Computed values

## AuAg₂Sn₃ (space group Cmmm)
LDA results
density: 10.42 g/cm^3
⟨dNN⟩: 3.002 Å
a-axis length: 4.489 Å
b-axis length: 13.63 Å
unit cell dimension c: 4.004 Å
average nearest-neighbor distance at the 12-coordinate Sn site: 3.077 Å

## Zr₃NbO₈ (space group Pmmm)
SevenNet-l3i5 (machine-learned potential) results
Hill-averaged shear modulus GH: 82.29 GPa
Young's modulus (Voigt–Reuss–Hill average): 223.1 GPa
Poisson's ratio (Hill): 0.356
speed of sound (longitudinal, polycrystalline): 7.768 km/s
transverse sound velocity vt of the polycrystalline aggregate: 3.677 km/s
ΘD (elastic): 549.8 K

## NaLi₂O₃ (space group Amm2)
MACE-MPA-0 (machine-learned potential) results
K0: 46 GPa

## SrBiO₃ (space group P2₁/c)
r2SCAN results
computed energy gap: 0.68 eV

## LuAuGe (space group P6₃mc), -0.75% uniaxial deformation along [112̄0]
PET-OMat-S (machine-learned potential) results
average volume per atom: 20.2 Å³ per atom
lab value: unstrained LuAuGe (P63mc): volume = 19.68 Å³/atom (diffraction)

## PbZnSeTe (space group R3m)
LDA results
K0: 32 GPa

## ZrRuN₂ (space group R3̄m)
PBEsol results
wavenumber of the lowest-lying optical phonon at the Brillouin zone centre (negative if imaginary): 131.3 cm⁻¹

## GeSi₃ (space group P4̄m2), ε_biax = +2% in the (100) plane, all other strains zero
HSE06@PBE results
computed lowest direct bandgap: 1.126 eV

## Fe3NiB4 (space group Cm), -0.5% uniaxial strain along [100]
PBE results
magnetization M: 0.20 μB per atom

## Ga₂AlBP₄ (space group P3m1)
PBEsol results
hole effective mass (harmonic mean over directions): 0.309 m0

## TiSi₃O₈ (space group Cmmm), ε_biax = -1.6% in the (100) plane
rigid-ion Morse (force field) results
average volume per atom: 8.7 Å³ per atom

## RhCoAs (space group Pnma), +2.4% uniaxial deformation along [010]
PBEsol results
remark: doubtful: it includes the strain energy of another functional's geometry
E(ε) − E(0): 7.858 meV atom⁻¹

## NaIn (space group Pm3̄m)
LDA results
remark: doubtful: it includes the strain energy of another functional's geometry
structural energy difference relative to the C2/m form: 24.90 meV atom⁻¹

## SnWSe₄ (space group P2/m), under 4 GPa pressure
LDA results
density of electronic states g(E) within roughly 0.2 eV on either side of the Fermi level: 0.412 states/eV per atom

## Sn3GeS2Se6 (space group P-3m1), +1.6% biaxial strain in the (0001) plane
PBE+D3(BJ) results
average volume per atom: 24.2 Å³ per atom

## Te3O4 (space group Pmmm), at 2 GPa
PBE+D3(BJ) results
average volume per atom: 20.6 Å³ per atom

## Ge₂BiGaS₅ (space group P3m1)
GW (G0W0 from PBE) results
computed energy gap: 0.66 eV

## 6H-CdI₂ (space group P3̄m1), ε_biax = +1.5% in the (0001) plane
PET-OMAD-S+D3(BJ) (machine-learned potential) results
average volume per atom: 32.9 Å³ per atom
lab value: unstrained CdI2 (P3m1): volume = 35.47 Å³/atom (diffraction)

## Al₂PAs (space group R3m), -1.5% uniaxial deformation along [0001]
GFN1-xTB (tight binding) results
E(ε) − E(0): 1.690 meV atom⁻¹
applied uniaxial stress (σ > 0 for tension): -1.680 GPa

## Sc₂FeAlO₆ (space group C2/m)
WC results
remark: doubtful
maximum atom-resolved spin moment: 2.151 μB

## Cd₂SnSiN₄ (space group Pc), sheared by +4.5% between the [010] and [001] axes
WC results
computed lowest direct bandgap: 0.547 eV

## TiMoN2 (space group P-3m1), at 15 GPa
PBEsol results
remark: doubtful
mean Fermi velocity ⟨vF⟩: 3.675 10⁵ m/s

## TaSiCSn (space group Pmm2), under 7.5 GPa pressure
PBEsol results
computed energy gap: 0.00 eV

## Ga2AlP3 (space group I-4m2), -1.5% biaxial strain in the (001) plane
GFN1-xTB (tight binding) results
E(ε) − E(0): 3.376 meV atom⁻¹
average in-plane stress (tensile positive): -1.667 GPa

## TiTe₂, 2D slab
r²SCAN+D3(BJ) results
wavenumber of the lowest-lying optical phonon at the Brillouin zone centre (negative if imaginary): 98.49 cm⁻¹

## LuBiSc₂O₆ (space group P4/mmm)
MACE-MPA-0 (machine-learned potential) results
average volume per atom: 13.1 Å³ per atom

## CdZnGa₄O₈ (space group F4̄3m), ε_biax = -3.6% in the (110) plane, all other strains zero
GFN1-xTB (tight binding) results
E(ε) − E(0): 20.70 meV atom⁻¹
average in-plane stress (tensile positive): -8.371 GPa

## spinel Hf₃N₄
r2SCAN results
average volume per atom: 13.2 Å³ per atom
lab value: Hf3N4 (I-43d): volume = 10.75 Å³/atom (diffraction)

## Li2BiNbO6 (space group Fm-3m)
LDA+U results
remark: doubtful
hole effective mass (harmonic mean over directions): 1.540 m0

## CePrH₄ (space group R3̄m)
PET-OMat-S (machine-learned potential) results
wavenumber of the lowest-lying optical phonon at the Brillouin zone centre (negative if imaginary): 82.12 cm⁻¹

## ZrTi₂MoN₄ (space group R3m), under 4.5 GPa pressure
PBE results
average volume per atom: 10.2 Å³ per atom

## MgZn3O4 (space group P3m1), -1.2% biaxial strain in the (0001) plane
PBE+D3(BJ) results
electron effective mass m*: 0.22 m0